[PBE] CoPt3Ge4 (No. 6), (010) in-plane biaxial strain of +0.8%: density of states within about 0.2 eV of the Fermi energy = 0.367 states/eV per atom, energy difference ΔE with respect to the unstrained lattice = 1.074 meV atom⁻¹, mean biaxial stress (tension positive) = 1.350 GPa
[BLYP] CoAg2Al3 (No. 156), spin polarisation off (remark: doubtful: it includes the strain energy of another functional's geometry): total energy with respect to the ferromagnetically initialised solution = 64.49 meV per Co atom
[SevenNet-0 (machine-learned potential)] LaFeAl2O6 (No. 123) (remark: not the ground state): volume per atom = 10.5 A^3/atom
[PBE] Pb3Ti2SnO9 (No. 99): orientationally averaged effective hole mass (harmonic average) = 0.585 mₑ
[SCAN] tetragonal potassium hydrogen fluoride, under uniaxial strain of +0.75% in the [100] direction: calculated lowest direct bandgap = 7.609 eV
[PET-OMat-S+D3(BJ) (machine-learned potential)] WMoS4 (No. 187), (0001) in-plane biaxial strain of +3%: energy difference ΔE with respect to the unstrained lattice = 25.41 meV atom⁻¹, mean biaxial stress (tension positive) = 7.472 GPa
[PBEsol] Zn2HgS2Te (No. 156), keeping the Cd2HgS2Te lattice: average nearest-neighbor distance = 2.541 angstrom, average nearest-neighbor distance at the 4-coordinate Zn site = 2.567 angstrom
[PBE] Pt4GeSi3 (No. 6), under uniaxial strain of +0.5% in the [010] direction: lattice parameter a = 5.702 angstrom, length of lattice vector b = 3.667 angstrom, length of lattice vector c = 6.037 angstrom, theoretical density = 12.33 g/cc, average nearest-neighbor distance = 2.446 angstrom, minimum distance from Pt to its nearest neighbors = 2.417 angstrom
[PBEsol+SOC] Ga3P2Sb (P3m1) (remark: doubtful): density of states within about 0.2 eV of the Fermi energy = 0.026 states/eV per atom
[GLLB-SC] MgSnF4 (No. 31) (remark: doubtful): orientationally averaged effective hole mass (harmonic average) = 2.424 mₑ
[r2SCAN] CdIn2HfO6 (No. 187): theoretical density = 7.390 g/cc, average nearest-neighbor distance = 2.071 angstrom, lattice parameter a = 3.540 angstrom, length of lattice vector c = 12.77 angstrom, average nearest-neighbor distance at the 5-coordinate Hf site = 2.026 angstrom
[EAM (force field)] W3Mo5 (No. 35) (remark: without LO-TO splitting): highest phonon wavenumber at q = 0 (without LO–TO splitting) = 277 cm-1
[PBE+D3(BJ)] GaVO2Se2 (No. 187) (remark: doubtful): density of states within about 0.2 eV of the Fermi energy = 0.432 states/eV per atom
[rSCAN] CsBrF (No. 139): conduction-band effective mass = 1.59 mₑ
[GFN1-xTB (tight binding)] SbGa3P4 (No. 160): lowest optical phonon frequency at Γ (imaginary shown as negative) = -29.42 cm-1
[SCAN] Ga3AgSn (No. 160) (remark: doubtful: it includes the strain energy of another functional's geometry): formation energy from the elements = 0.11 eV per atom
[rVV10] TiSTe (No. 187): net magnetic moment μ = 0.03 μB/atom
[PW91] PbGe (No. 216), keeping the SnGe lattice: density of states within about 0.2 eV of the Fermi energy = 0.129 states/eV per atom
[PBE] HfZr5N6 (No. 47): calculated energy gap = 0.00 eV
[PBEsol] LaBiAl2O6 (I-42m): theoretical density = 7.700 g/cc, average nearest-neighbor distance = 2.016 angstrom, lattice parameter a = 5.312 angstrom, length of lattice vector c = 7.611 angstrom, average nearest-neighbor distance at the 4-coordinate Bi site = 2.452 angstrom
[HSEsol] Ga5BAs6 (P3m1), +3% biaxial strain in the (10-10) plane (remark: doubtful: the gap is so narrow that the bands may be crossed or inverted): calculated lowest direct bandgap = 0.134 eV
[MACE-MPA-0 (machine-learned potential)] PdNiSn8 (C222): G_Hill = 18.04 GPa, modulus of elasticity (Hill average) = 48.90 GPa
[PBEsol] CoNi2Cu (P2/m), -2.4% uniaxial strain along [010]: lattice parameter a = 4.341 angstrom, length of lattice vector b = 2.384 angstrom, length of lattice vector c = 4.359 angstrom, theoretical density = 9.487 g/cc, average nearest-neighbor distance = 2.384 angstrom, minimum distance from Ni to its nearest neighbors = 2.384 angstrom
[GLLB-SC] Ba2MgB6O12 (No. 148), at p = 4.5 GPa: orientationally averaged effective hole mass (harmonic average) = 2.923 mₑ
[LDA] hexagonal GST-225 (No. 164) (remark: without LO-TO splitting): highest phonon wavenumber at q = 0 (without LO–TO splitting) = 171 cm-1 [expt.: Ge2Sb2Te5 (alloy, P-3m1): highest zone-centre phonon 173.4 cm⁻¹ (Raman scattering at 633 nm)]
[PBE] TiVGe2 (No. 25), sheared by +2.25% between the [001] and [010] axes: calculated energy gap = 0.00 eV
[PBEsol] SnPb2SeTe2 (No. 164), under uniaxial strain of -1.2% in the [11-20] direction: energy difference ΔE with respect to the unstrained lattice = 0.767 meV atom⁻¹, uniaxial stress (+ tensile, − compressive) = -0.643 GPa
[PBE] CaCu5-type YNi5: net magnetic moment μ = 0.25 μB/atom
[PBE] BaSrNb2O6 (No. 123), at p = 3 GPa: density of states within about 0.2 eV of the Fermi energy = 0.254 states/eV per atom
[MACE-MPA-0 (machine-learned potential)] Pd2TeSe3 (No. 4), (010) in-plane biaxial strain of -2.25%: volume per atom = 21.6 A^3/atom
[PBE] Pb6SnTe7 (R-3): G_Hill = 25.22 GPa, modulus of elasticity (Hill average) = 62.17 GPa, C11 = 70.81 GPa, C12 = 16.74 GPa, C13 = 28.63 GPa
[SCAN] rock-salt calcium monoselenide, under uniaxial strain of +0.75% in the [110] direction: volume per atom = 26.1 A^3/atom